Calculated properties

Within hybrid DFT (HSE06), orthorhombic YNiAl$_2$ (Cmcm, no. 63) is found to have an atomic volume of 18 Å³/atom.
Within HSEsol, M-type hexaferrite BaFe$_{12}$O$_{19}$ is found to have an atomic volume of 11 Å³/atom. When BaFe12O19 (P63/mmc) is measured, the volume is 10.75 Å³/atom (diffraction).
full-Heusler Ni2HfSn (Fm-3m) was studied in optB88-vdW, where its atomic volume equals 15 Å³/atom. In experiments on it, the volume is 15.19 Å³/atom (diffraction).
cubic perovskite KMgF$_3$ was studied in r²SCAN-L, where its atomic volume equals 13 Å³/atom. In experiments on it, the volume is 12.67 Å³/atom (diffraction).
orthorhombic La$_2$S$_3$ (Pnma, no. 62) was studied in optB88-vdW, where its atomic volume equals 25 Å³/atom. When it is measured, the volume is 25.78 Å³/atom (diffraction).
orthorhombic BaNiF$_4$ (Cmc2$_1$, no. 36) was studied in PBE0, where its atomic volume equals 15 Å³/atom. Experimentally, it has a volume of 14.59 Å³/atom (296 K, diffraction).
Within BLYP, orthorhombic Ba$_3$GeS$_5$ (Pnma, no. 62) is found to have an atomic volume of 30 Å³/atom. In the lab, it shows a volume of 27.49 Å³/atom (296 K, diffraction).
cementite (Fe3C) (Pnma) was studied in MACE-MPA-0 (a learned potential that was trained on PBE), at its own relaxed structure and not DFT's, where its atomic volume equals 10 Å³/atom. Measurements on it find a volume of 9.68 Å³/atom (220 K, diffraction).
Within optB88-vdW, monoclinic H$_3$PO$_4$ (P2$_1$/c, no. 14) is found to have an atomic volume of 10 Å³/atom. In experiments on H3PO4 (P21/c), the volume is 10.02 Å³/atom (diffraction).
Within PBE+U, lawrencite (FeCl2) (R-3m) is found to have an atomic volume of 26 Å³/atom. As measured, it has a volume of 21.91 Å³/atom (diffraction).
Within r²SCAN+D4, double perovskite Ba$_2$NiWO$_6$ is found to have an atomic volume of 13 Å³/atom. As measured, it has a volume of 13.11 Å³/atom (diffraction).
Within DFT (r2SCAN), L21 Ni$_2$HfGa is found to have an atomic volume of 14 Å³/atom. In experiments on Ni2HfGa (Fm-3m), the volume is 13.81 Å³/atom (diffraction).
Within r²SCAN+D3, tarapacaite (K$_2$CrO$_4$) is found to have an atomic volume of 16 Å³/atom. Experimentally, K2CrO4 (Pnma) has a volume of 16.84 Å³/atom (diffraction).
Within PBE0, orthorhombic BaTm$_2$CuO$_5$ (Pnma, no. 62) is found to have an atomic volume of 13 Å³/atom. When it is measured, the volume is 13.28 Å³/atom (diffraction).
Within LAK, chalcopyrite ZnSnAs$_2$ is found to have an atomic volume of 27 Å³/atom. In experiments on it, the volume is 25.04 Å³/atom (diffraction).
Within revPBE+D3, CdI2-type MgI$_2$ is found to have an atomic volume of 33 Å³/atom. In the lab, MgI2 (P-3m1) shows a volume of 34.18 Å³/atom (150 K, diffraction).
Within BEEF-vdW, orthorhombic KIn(TeO$_3$)$_2$ (Pnma, no. 62) is found to have an atomic volume of 18 Å³/atom. Measurements on it find a volume of 16.01 Å³/atom (298 K, diffraction).
Within PBE+D3, full-Heusler Pd$_2$TiSn is found to have an atomic volume of 16 Å³/atom.
Within MS2, trigonal TiBr$_2$ (P$\bar{3}$m1, no. 164) is found to have an atomic volume of 29 Å³/atom.
alpha-Co$_2$SiO$_4$ was studied in DFT (r2SCAN), where its atomic volume equals 10 Å³/atom. In experiments on it, the volume is 10.56 Å³/atom (300 K, diffraction).
Within DFT (PBEsol), monoclinic AlI$_3$ (P2$_1$/c, no. 14) is found to have an atomic volume of 42 Å³/atom. Measurements on AlI3 (P21/c) find a volume of 41.17 Å³/atom (diffraction).
alpha-SrSiO3 (C2/c) was studied in DFT (PBE), where its atomic volume equals 15 Å³/atom. Measurements on it find a volume of 14.87 Å³/atom (293 K, diffraction).
Within BEEF-vdW, L12 NbRh$_3$ is found to have an atomic volume of 15 Å³/atom. Experimentally, NbRh3 (Pm-3m) has a volume of 14.43 Å³/atom (diffraction).
Within revTPSS, Cs2AgInCl6 double perovskite (Fm-3m) is found to have an atomic volume of 29 Å³/atom. As measured, Cs2AgInCl6 (Fm-3m) has a volume of 28.68 Å³/atom (213 K, diffraction).